Hf3Pd2Pb3 (space group P-62m) / DFT-PBEsol / formation energy: -0.30 eV per atom
CdSe (space group R-3m) / DFT-PBEsol / theoretical band gap: 0.66 eV; vs measured: CdSe (α, P63mc): band gap = 1.74 eV (298 K)
Sc<sub>6</sub>Mn<sub>3</sub>AlGa<sub>2</sub>C<sub>3</sub> (space group C2/m, monoclinic), -1.6% uniaxial strain along [100] / DFT (r2SCAN) / theoretical band gap: 0.00 eV
ReAl (space group Pm-3m, cubic) / CHGNet 0.3.0 (machine-learned potential) / bulk modulus: 198 GPa
Cd<sub>5</sub>ZnSe<sub>5</sub>Te (space group P3, trigonal) / hybrid DFT (HSE06) / theoretical band gap: 1.52 eV
Lu2Pd5B4 (space group Fmmm) / DFT-PBEsol / density of states within about 0.4 eV of the Fermi level: 0.502 states/eV per atom
GeClF<sub>3</sub> (space group Cmc2<sub>1</sub>, orthorhombic), at 3 GPa / HSE06+D3 / theoretical smallest direct gap: 6.243 eV
As2O3 (space group P-421c) / DFT (r2SCAN) / electron effective mass: 0.70 electron masses
PdS<sub>2</sub> (space group Pnnm, orthorhombic) / TM / volume: 17.5 Å³ per atom; vs measured: PdS2 (Pbca): volume = 18.99 Å³/atom (diffraction)
Hf<sub>2</sub>Zr<sub>7</sub>C<sub>6</sub> (space group P1, triclinic) / DFT (r2SCAN) / formation energy: -0.91 eV per atom
LuMn<sub>2</sub>B<sub>6</sub> (space group Immm, orthorhombic) / DFT (r2SCAN) / density: 7.262 g/cm³ / mean distance to the nearest neighbour: 1.904 Å / lattice constant a: 3.073 Å / lattice constant b: 6.338 Å / lattice constant c: 8.211 Å / mean distance from the Lu site to its 26 nearest neighbours: 2.980 Å
HfGe<sub>2</sub>SiO<sub>8</sub> (space group Cmmm, orthorhombic) / LAK / theoretical band gap: 3.43 eV
HfVMo<sub>2</sub>N<sub>4</sub> (space group P3m1, trigonal), -0.5% biaxial strain in the (0001) plane / DFT (r2SCAN) / energy relative to the unstrained cell: 0.962 meV/atom / mean in-plane stress, positive in tension: -2.879 GPa
Sc<sub>2</sub>Rh<sub>4</sub>ZnGe (space group R-3m, rhombohedral) / DFT (LDA) / density of states within about 0.2 eV of the Fermi level: 0.157 states/eV per atom
HgRhF6 (space group R-3) / DFT (r2SCAN) / largest spin moment on one atom: 0.643 μB
Al<sub>3</sub>B<sub>4</sub>N<sub>6</sub>As (space group R3m, rhombohedral) / PET-MAD-S 1.6 (machine-learned potential) / bulk modulus: 226 GPa